Simulation summary

half-Heusler AuMgSn
functional: LDA
calculated bandgap: 0.00 eV

body-centered cubic rubidium, -1.6% (001) biaxial strain
functional: PBEsol
calculated bandgap: 0.00 eV
expt.: unstrained Rb (Im-3m): band gap 0 eV (a metal, no gap)

NaTlSe2 in R-3m
functional: r2SCAN0
calculated bandgap: 1.61 eV

calcium carbide-I, +3% uniaxial deformation along [110], cell otherwise fixed
functional: GLLB-SC
calculated bandgap: 3.34 eV

LaRu₂ in Fd-3m, at the lattice parameters of LaAl₂
functional: PBEsol
calculated bandgap: 0.00 eV
expt.: unstrained LaRu2 (Laves, Fd-3m): band gap 0 eV (a metal, no gap)

cooperite (platinum(II) sulfide), -1% (001) biaxial strain
functional: HSE06
calculated bandgap: 1.58 eV
expt.: unstrained PtS (tetragonal, B17, P42/mmc): optical gap 0.8 eV (polycrystal)

C11b PdTi₂, -1.5% (001) biaxial strain
functional: revPBE
calculated bandgap: 0.00 eV

CsCl-type LaTl in Pm-3m
functional: r2SCAN
calculated bandgap: 0.00 eV

cadmium telluride (CdTe), -1.5% biaxial strain parallel to (110), zero out-of-plane strain
functional: GW (G0W0@PBEsol)
calculated bandgap: 1.40 eV
expt.: unstrained CdTe (sphalerite, F-43m): band gap 1.5 eV (at Γ)

zinc selenide (ZnSe), +0.75% (001) biaxial strain
functional: AM05
calculated bandgap: 1.32 eV
expt.: unstrained ZnSe (F-43m): band gap 2.58 eV (298 K, direct)

zinc oxide (ZnO), -0.5% (0001) biaxial strain
functional: LDA
calculated bandgap: 0.79 eV
expt.: unstrained ZnO (wurtzite, P63mc): band gap 3.38 eV

Mg₄SSe₃ in Pm-3m
functional: PBE
calculated bandgap: 1.88 eV

AlB2N2P in P3m1, -1.5% biaxial strain in the (0001) plane
functional: PBE0
calculated bandgap: 1.20 eV

HgO₂Rb₂ in I4/mmm, at the lattice parameters of Cs₂HgO₂
functional: PBE0@PBE
calculated bandgap: 4.23 eV

Al₂PSb in P3m1, at 0.5 GPa
functional: HSE06@PBE
calculated bandgap: 0.91 eV

rocksaline MgMoN₂, +2% biaxial strain parallel to (0001), zero out-of-plane strain
functional: GLLB-SC
calculated bandgap: 0.74 eV

indium(I) iodide (InI) in Cmcm
functional: LDA
calculated bandgap: 0.81 eV

CuAu-ordered AlGaN₂ in P-4m2
functional: HSE06
calculated bandgap: 4.18 eV

rock-salt barium sulfide, -1.5% (111) biaxial strain
functional: PBE
calculated bandgap: 2.29 eV
expt.: unstrained BaS (Fm-3m): band gap 3.78 eV

ScAuGe in P63mc, -1.5% biaxial strain in the (0001) plane
functional: PBEsol
calculated bandgap: 0.00 eV

potassium vanadium trifluoride (KVF₃) in Pm-3m, at the lattice parameters of KMgF₃
functional: HSE06
calculated bandgap: 3.08 eV

wurtzite zinc sulphide in P6₃mc
functional: PBEsol+D3
calculated bandgap: 2.28 eV
expt.: band gap 3.91 eV (2H, 2 K, gap at Gamma)

beta-strontium disilicide
functional: r2SCAN
calculated bandgap: 0.00 eV
expt.: SrSi2 (P4332): band gap 0.04 eV (polycrystal, electrical transport)

body-centered cubic lithium metal, +0.8% (001) biaxial strain
functional: LDA
calculated bandgap: 0.00 eV
expt.: unstrained Li (bcc, Im-3m): band gap 0 eV (a metal, no gap)